Simulation summary

Formula	Symmetry	measured	Functional	Result
LiCdBi	F4̄3m	-	PET-OMAD	isochoric thermal pressure coefficient γV (ML potential, 300 K) 1.96 MPa/K
GaSiP	P21	-	DFT-HSE06	calculated smallest direct band-gap energy Eg,dir 2.35 eV; density 3.26 g/cm³
Y₄B₅F₄	Amm2	-	DFT-r2SCAN	magnetization M 0.0 Bohr magnetons per atom
CaMg2F6	P-31m	-	DFT-r2SCAN	K0 82 GPa
Na6As2S7	R3	-	DFT-r2SCAN	high-frequency relative permittivity 4.06; lowest zone-center optical phonon frequency 63 cm-1; max. Gamma-point phonon frequency (incl. LO/TO splitting) 442 cm-1; mean infrared-active phonon frequency 99 cm-1
In3TaSe2	P-6m2	-	r2SCAN+rVV10, from the optical spectrum	free-carrier plasma frequency ωp 5.37 eV
BaSrPt	Pnma	-	r2SCAN, from the optical spectrum	free-carrier plasma frequency ωp 1.72 eV
Na₂MgSiS₄	Pc	-	r2SCAN, for one domain at 0 K	magnitude of the longitudinal piezoelectric coefficient d33 along c 35.2 pC/N
Na₂SnI₄	Cmcm	-	r2SCAN+rVV10	cell volume per atom 37 A^3/atom
SrMg₂Bi₂	P3̄m1	-	r2SCAN+rVV10, harmonic	softest optical mode frequency at the Γ point (r2SCAN, negative for an unstable mode) 57 cm-1; r2SCAN maximum zone-center phonon frequency without the nonanalytic correction 235 cm-1; DFT (r2SCAN) frequency of the lowest-lying period-doubling lattice mode (imaginary taken as negative) 38 cm-1; largest imaginary phonon frequency (r2SCAN, given as negative, 0 if none) 0 cm-1; phonon cutoff frequency from r2SCAN 266 cm-1; avg. phonon freq. (DFT, r2SCAN) 131 cm-1
VReSi4	F222	-	DFT-r2SCAN	calculated band gap Eg 0.0 eV
La4Sb3	I-43d	volume = 31.89 Å³/atom (diffraction)	PBEsol, at 300 K with vibrations	finite-temperature volume V at room temperature (DFT-PBEsol, vibrations included) 31.60 A^3/atom